Computed values

4H-copper (No. 194) by MEAM (force field) -> volume 11.8 Å³ per atom [measured: Cu (Fm-3m): volume 11.49 Å³/atom (180 K, diffraction)]
orthorhombic Mo3WS8 (No. 44), uniaxial strain ∥ [100]: +0.75% by PET-OMat-S+D3(BJ) (machine-learned potential) -> energy relative to the unstrained cell 0.622 meV/atom, uniaxial stress, positive in tension 1.486 GPa
orthorhombic Sn5ZnSe6 (No. 35) by DFT (r2SCAN) (remark: doubtful: the gap is so narrow that the bands may be crossed or inverted) -> calculated smallest direct gap 0.562 eV
rhombohedral silver aluminate (No. 160), under an applied pressure of 4.5 GPa by DFT (LDA) -> calculated smallest direct gap 1.982 eV
YI3, sheet by LAK -> ionization potential 6.93 eV
orthorhombic AlInSc2N4 (No. 47), under an applied pressure of 10 GPa by DFT (PBEsol) -> lattice constant a 3.058 Å, lattice constant b 4.393 Å, lattice constant c 6.187 Å, density 5.749 g/cm³, mean distance to the nearest neighbour 2.122 Å, shortest distance from Sc to its first shell of neighbours 2.144 Å
geikielite (magnesium titanate) by DFT (PBEsol) (remark: doubtful) -> mean electron effective mass 3.35 electron masses
CdZnSeTe (Pmm2) by HSE06@PBE -> calculated band gap 1.20 eV